Calculated properties

Fe7 Ti2 [Fmmm] / DFT-PBEsol / atomic volume: 12 Å3/atom
Br4 Cl2 In2 Pd1 [I4/mmm], under uniaxial strain of -0.5% in the [001] direction / DFT-HSE06 / atomic volume: 30 Å3/atom
Ca1 Hf1 N2 [R-3m], P2/m atomic arrangement / DFT-PBEsol / atomic volume: 13 Å3/atom
ordered Hf<sub>0.5</sub>Ti<sub>0.5</sub>NbO<sub>4</sub> [P2/m] / DFT-PBEsol (remark: doubtful) / atomic volume: 12 Å3/atom
triclinic CaGe<sub>2</sub>O<sub>5</sub>, under 12 GPa pressure / rigid-ion Morse (force field) / atomic volume: 11 Å3/atom; vs experiment: CaGe2O5 (P-1) at ambient pressure: volume = 11.35 Å³/atom (diffraction)
Co4 Cu1 Mn1 Sn2 [P4/mmm], under biaxial strain of +0.75% in the (001) plane / PET-OMat-S (machine-learned potential) / atomic volume: 13 Å3/atom
Se2 Ti1 [R-3m], under biaxial strain of +0.8% in the (0001) plane / rev-vdW-DF2 / atomic volume: 23 Å3/atom; vs experiment: unstrained Se2 Ti1 (P-3m1): volume = 21.80 Å³/atom (diffraction)
Ta3 W4 [R3m] / SevenNet-0 (machine-learned potential) / atomic volume: 17 Å3/atom
Ti2C [P-3m1] / MACE-MPA-0 (machine-learned potential) / atomic volume: 13 Å3/atom
C4 Te6 [P2<sub>1</sub>/c], under 2 GPa pressure / PET-OMAD-S+D3(BJ) (machine-learned potential) / atomic volume: 22 Å3/atom
Ta2CoPt2CuAl2 [P-4m2] / MACE-MPA-0 (machine-learned potential) / atomic volume: 15 Å3/atom
Mg2 O1 Sc6 [Fm-3m], under 6 GPa pressure / DFT-r2SCAN / atomic volume: 19 Å3/atom